Calculated properties

[DFT-PBEsol] Al2In3NSb4 (R3m) (remark: without LO-TO splitting): highest phonon wavenumber at q = 0 (without LO–TO splitting) = 680 cm⁻¹
[PET-OMat-S (machine-learned potential)] Mo4Hf (R-3m): G_VRH = 81.99 GPa, Hill Young's modulus EH = 217.8 GPa, C11 = 314.5 GPa, C12 = 154.6 GPa, C13 = 168.1 GPa, C33 = 293.7 GPa
[optB88-vdW] GaAg3Ca2 (Cm) (remark: doubtful: it includes the strain energy of another functional's geometry): ΔHf = -0.4 eV atom⁻¹
[PET-OMAD-S (machine-learned potential)] RuSi (Pnma): K0 = 228 GPa
[r2SCAN+D3(BJ)] Al2Te2BrI (Cm): ΔHf = -0.9 eV atom⁻¹
[PET-OMat-S (machine-learned potential)] PbAuSb (F-43m): G_VRH = 7.11 GPa, Hill Young's modulus EH = 20.46 GPa, C11 = 82.72 GPa, C12 = 41.89 GPa, C44 = 2.85 GPa, Poisson's ratio (Hill) = 0.439
[DFT-PBEsol] A15 W3Si: ΔHf = -0.1 eV atom⁻¹
[MGGAC] Rb2AsI5 (I4mm): directionally averaged hole effective mass (harmonic mean) = 1.986 m₀
[AM05+SOC] RuAl2 (I4/mmm), +0.75% uniaxial strain along [001]: mean atomic volume = 14 A^3/atom
[DD-r2SCANH] La3Tl3S3TeSe2 (Cm), +5.4% shear strain between [100] and [010]: calculated lowest direct bandgap = 2.830 eV
[PET-OMat-S (machine-learned potential)] Sc3FeO (Pm-3m), -1% biaxial strain in the (111) plane (remark: without LO-TO splitting): highest phonon wavenumber at q = 0 (without LO–TO splitting) = 452 cm⁻¹
[vdW-DF2] TiLuSbO6 (P312): lowest zone-centre optic mode frequency (negative when imaginary) = 90.76 cm⁻¹
[GW (G0W0 from HSE06)] chalcopyrite ZnGeAs2 (I-42d), uniaxial strain ε = -1% along [100]: calculated lowest direct bandgap = 1.334 eV [experimental value: unstrained ZnGeAs2 (chalcopyrite, I-42d): band gap = 1.15 eV (at Γ)]
[GAM] Ir5Mo (Cmmm): ΔHf = -0.2 eV atom⁻¹
[mBEEF] LaRuIrB2 (I-4m2), on the lattice of LaRuCoB2: calculated VBM–CBM gap = 0.0 eV
[DFT-HSE06] AgAl5 (P2/m): calculated VBM–CBM gap = 0.0 eV
[PET-OMAD-S (machine-learned potential)] WNbSi2 (P4mm): mean atomic volume = 15 A^3/atom
[SCAN] AuBa2As (R-3m) (remark: doubtful: it includes the strain energy of another functional's geometry): ΔE relative to Fm-3m = 40.12 meV/atom
[TM] CdI2-type VTe2, sheared by +2.25% between the [1-100] and [11-20] axes: electronic density of states near the Fermi level (within about 0.2 eV) = 0.603 states/eV per atom, mean Fermi velocity ⟨vF⟩ = 2.621 10⁵ m/s, spin polarisation near the Fermi level = 65.96 %, maximum local spin moment = 1.361 μ_B
[DFT-PBEsol] ZnRbCsS (F-43m): ΔHf = -0.5 eV atom⁻¹
[DFT-PBEsol] HgCu2GeS2Te2 (Fmm2), +1.6% (010) biaxial strain (remark: without LO-TO splitting): highest phonon wavenumber at q = 0 (without LO–TO splitting) = 289 cm⁻¹
[vdW-DF2] AlTiRu (I4mm), sheared by +6.75% between the [110] and [001] axes: electronic density of states near the Fermi level (within about 0.2 eV) = 1.312 states/eV per atom, mean Fermi velocity ⟨vF⟩ = 1.708 10⁵ m/s, maximum local spin moment = 0.000 μ_B
[WC] AgCu5 (Pmmm): electronic density of states near the Fermi level (within about 0.2 eV) = 0.284 states/eV per atom
[MS-B86bl] Cu4PtCoMg2 (I4/mmm) (remark: not the ground state): mean atomic volume = 13 A^3/atom
[DFT-HSE06] AgZr2 (Immm): mean atomic volume = 21 A^3/atom [experimental value: AgZr2 (I4/mmm): volume = 21.08 Å³/atom (diffraction)]
[DFT-HSE06] ZnPtBa (P6_3/mmc), uniaxial strain ε = +1% along [11-20]: calculated VBM–CBM gap = 0.0 eV
[DFT-PBEsol] VCdCu2S2Se2 (Fmm2), at the lattice parameters of Cu2CdSnS2Se2 (remark: without LO-TO splitting): highest phonon wavenumber at q = 0 (without LO–TO splitting) = 362 cm⁻¹
[rVV10] Y4O4I3Br (Cm) (remark: doubtful): directionally averaged hole effective mass (harmonic mean) = 0.944 m₀
[DFT-r2SCAN] B20 RuGe (P213): cell parameter a = 4.857 angstrom, mass density = 10.07 g/cm³, average nearest-neighbor distance = 2.451 angstrom, shortest Ru–neighbor distance in the first coordination shell = 2.451 angstrom, maximum first-shell bond length around ruthenium = 2.974 angstrom [experimental value: a = 4.846 Å (FeSi type, x-ray diffraction)]
[DFT-r2SCAN] Ga3P2As (P3m1), -3% (0001) biaxial strain: cell parameter a = 3.787 angstrom, lattice parameter c = 9.691 angstrom, mass density = 4.774 g/cm³, average nearest-neighbor distance = 2.342 angstrom, shortest As–neighbor distance in the first coordination shell = 2.373 angstrom, maximum first-shell bond length around arsenic = 2.440 angstrom
[DFT-r2SCAN] Al3Ni2Ti (P4/mmm): resistivity ρ at 300 K = 15 micro-ohm cm
[DFT-r2SCAN] Al3GaP3As (Pm) (remark: without LO-TO splitting): highest phonon wavenumber at q = 0 (without LO–TO splitting) = 436 cm⁻¹